HISS+SOC predicts that a sheet of vanadium selenide V2Se (P4/nmm, tetragonal) (3 layers) has an average DOS within approximately ±0.2 eV of the Fermi level of 0.444 states/eV per atom.
DFT-LDA predicts that the (100) surface of CoPd3 (I4/mmm) (5.7 Å film) (remark: doubtful: it includes the strain energy of another functional's geometry) has a surface formation energy of 2.28 J/m^2.
GGA-PBEsol gives the (110) surface of MnP-type IrSi (Pnma) (8.4 Å film) a work function of 4.94 eV. In experiments on IrSi (Pnma), the work function is 5.08 eV (photoemission in UHV).
GGA-PBEsol gives matlockite-type gadolinium oxide chloride a largest local spin magnetic moment μ_spin of 6.853 μB.
r2SCAN meta-GGA gives uranium boron carbide (100) (Cmcm, orthorhombic) (5.4 Å film) a work function of 3.46 eV.
HSE06 hybrid DFT predicts that the (10-10) surface of MgLaRu (P-62m) (18.8 Å film) has an average DOS within approximately ±0.2 eV of the Fermi level of 0.357 states/eV per atom.
r2SCAN meta-GGA predicts that the calcium nickel antimonide CaNi4Sb2 (P42/mnm, tetragonal) has an average DOS within approximately ±0.4 eV of the Fermi level of 0.858 states/eV per atom.
HISS+SOC gives the (11-20) surface of Cd3S2Te (P3m1) (4.3 Å film) a VBM depth below vacuum of 6.54 eV.
HSE06 hybrid DFT gives ordered Sn0.125Ge0.75Si0.125 (I-4, tetragonal) an absorption edge at α = 10 μm⁻¹ of 1.911 eV, a R(589 nm) of 43.62 %, a n at 589 nm of 4.698, an imaginary refractive index (589 nm) of 0.930, a n at 193 nm of 1.080 and an imaginary refractive index (193 nm) of 2.824.
r2SCAN meta-GGA gives Mg2AgInS4 (Cm) a compression modulus of 56 GPa.
optB88-vdW predicts that a Hf(Ta) center in intermetallic TaVMo6 (P4/mmm, tetragonal) (1 in 4) has an average DOS within approximately ±0.4 eV of the Fermi level of 0.582 states/eV per atom.
HSE06 hybrid DFT gives a neutral H interstitial in RbAuS2O8 (P-1) (36-atom cell) a calculated width of the largest electronic gap close to EF of 2.450 eV, a calculated HOMO-LUMO gap of 2.260 eV, a total spin magnetic moment of the cell of 1 μB and a largest local spin magnetic moment μ_spin of 0.563 μB.